DFT results

Pb$_{2}$CdSnSe$_{4}$ [R3m, No. 160] | HSE06 | lattice constant a: 4.255 angstrom | lattice constant c: 41.53 angstrom | ρ: 7.356 g/cm³ | mean NN distance: 2.973 angstrom
ordered Cd$_{0.5}$Hg$_{0.5}$Se [P4/mmm, No. 123], at 1 GPa | HSE06 | calculated E$_{g}$: 0.0 eV
IrCuAl$_{2}$ [Cmme, No. 67] | r2SCAN+D3(BJ) | cell volume per atom: 13 Å³ per atom
MnNi$_{5}$Ga$_{6}$ [Immm, No. 71], -1% biaxial strain in the (001) plane | PBEsol (remark: not the ground state) | largest Ga–ligand distance in the first coordination shell: 3.007 angstrom | lattice strain Δd/d$_{0}$ of the (001) planes: 0.945 %
Ba2YNbO6 [Fm-3m], +2.4% biaxial strain in the (001) plane | AM05 | cell volume per atom: 16 Å³ per atom [expt.: unstrained Ba2YNbO6 (Fm-3m): volume = 14.99 Å³/atom (diffraction)]
Ce$_{2}$Cu$_{2}$O$_{2}$TeS [Imma, No. 74] | MACE-MPA-0 (machine-learned potential) | cell volume per atom: 18 Å³ per atom
HfTi2PdNi3P4 [Pm], at 6 GPa | optB88-vdW | electronic DOS in a window of about ±0.4 eV centered on the Fermi energy: 0.371 states/eV per atom
Ru$_{11}$Si$_{5}$ [Pm-3m, No. 221] | optB88-vdW | electronic DOS in a window of about ±0.4 eV centered on the Fermi energy: 0.918 states/eV per atom | spin polarization around the Fermi energy: -8.88 % | largest local spin magnetic moment μ$_{spin}$: 0.524 μ_B
HfTiZr$_{4}$Sn$_{4}$ [P4/m, No. 83] | HISS | cell volume per atom: 22 Å³ per atom
ZrV$_{2}$S$_{4}$ [Cm, No. 8], on the lattice of ZrV2Se4 | PBEsol | electronic DOS in a window of about ±0.2 eV centered on the Fermi energy: 0.501 states/eV per atom | spin polarization around the Fermi energy: 1.96 % | largest local spin magnetic moment μ$_{spin}$: 2.018 μ_B
TiMo$_{3}$Se$_{2}$Te$_{6}$ [P3m1, No. 156], -1.5% biaxial strain in the (0001) plane, other dimensions held | mBEEF | electronic DOS in a window of about ±0.4 eV centered on the Fermi energy: 0.298 states/eV per atom
AgPtCuAl$_{5}$ [P4mm, No. 99], +0.75% uniaxial strain along [001] | WC | electronic DOS in a window of about ±0.2 eV centered on the Fermi energy: 0.292 states/eV per atom